When rock-salt MgS is calculated with r2SCANh, the calculated Eg is 4.1 eV.
When Cd12Zn3SiSe16 (I-43m) is calculated with HSE06, the calculated Eg is 1.0 eV.
When Li2ZnGeO4 (Pc) is calculated with HSE06, the calculated Eg is 5.1 eV.
When MgHgSnSe4 (magnesium mercury tin selenide) (I-4) is calculated with HSE06, the calculated Eg is 1.7 eV.
We ran r2SCAN on Ni5Al6 intermetallic (Immm) and found that its calculated Eg is 0.0 eV.
We ran HSE06 on Na3Mg4InSi8O22F2 (P1) and found that its calculated Eg is 6.1 eV.
We ran HSE06 on SrLaMgTaO6 (Pc) and found that its calculated Eg is 5.8 eV.
We ran r2SCAN on La3BeAlS7 (lanthanum beryllium aluminum sulfide) (P63) and found that its calculated Eg is 3.2 eV.
When orthorhombic Cu2ZnSiSe4 is calculated with PBEsol, the calculated Eg is 0.5 eV. In experiments on it, the band gap is 2.2 eV (wurtz-stannite, indirect, E parallel to c, extrapolated to 0 K).
We ran HSE06 on CaCdO2 (calcium cadmium oxide) (P4/mmm) and found that its calculated Eg is 1.8 eV. As measured, Cd0.5Ca0.5O (alloy, Fm-3m) has an optical gap of 2.83 eV.
We ran r2SCAN on NiTi2O5 (Cmcm) and found that its calculated Eg is 1.6 eV.
We ran HSE06 on PbNd2Si2S8 (Cc) (remark: 4f levels left out) and found that its calculated Eg is 3.1 eV.
We ran HSE06 on Al5Sb3Te3 (Pmm2) and found that its calculated Eg is 1.5 eV.
We ran HSE06 on Sc2TeS2 (Immm) and found that its calculated Eg is 1.6 eV.
When BaSi4O9 (P-6c2) is calculated with HSE06, the calculated Eg is 6.2 eV.
We ran r2SCAN+rVV10 on half-Heusler YNiBi and found that its calculated Eg is 0.3 eV.
When Cu2PdTe6 (copper palladium telluride) (P21/c) is calculated with HSE06, the calculated Eg is 0.0 eV.
We ran HSE06 on Cs3As2Cl9 (P-3m1) and found that its calculated Eg is 3.2 eV.
When RbCuZrTe3 (rubidium copper zirconium telluride) (Cmcm) is calculated with HSE06, the calculated Eg is 0.2 eV.
When NbSe2 (niobium selenide) (P63/mmc) is calculated with vdW-DF-cx, the calculated Eg is 0.0 eV. When it is measured, the band gap is 0 eV (2H, a metal, no gap).
When monoclinic Nb6C5 is calculated with r2SCAN+rVV10, the calculated Eg is 0.0 eV. Experimentally, Nb6C5 (phase not stated) has a band gap of 0 eV (a metal, no gap).
When Ba3ZrNb2O9 (barium zirconium niobium oxide) (P63/mmc) is calculated with HSE06, the calculated Eg is 1.4 eV.
We ran HSE06 on Mg7SiN6 (Ibam) and found that its calculated Eg is 2.8 eV.
We ran r2SCAN on Cu2Te2Se (P-1) and found that its calculated Eg is 0.0 eV.
We ran DD-r2SCANH with spin-orbit coupling on monoclinic AlNbO4 and found that its calculated Eg is 6.3 eV.
We ran DD-r2SCANH on KSi2BO6 (P212121) and found that its calculated Eg is 9.9 eV.
We ran HSE06 on B3 CaTe and found that its calculated Eg is 3.9 eV. In experiments on CaTe (Fm-3m), the optical gap is 4.1 eV.
When In4GeTe4 (I-4) is calculated with HSE06, the calculated Eg is 1.3 eV.
We ran PBE0 on Na2ZnSnS4 (I-4) and found that its calculated Eg is 3.9 eV. Measurements on it find a band gap of 3.1 eV (tetragonal).
When Mn2Fe3Ge (manganese iron germanide) (P63/mmc) is calculated with r2SCAN, the calculated Eg is 0.0 eV.
We ran PBEsol on Ta3Ru5B2 (tantalum ruthenium boride) (P4/mbm) and found that its calculated Eg is 0.0 eV.
We ran an optimally tuned hybrid with spin-orbit coupling on CdZn2S3 (Cc) and found that its calculated Eg is 3.4 eV.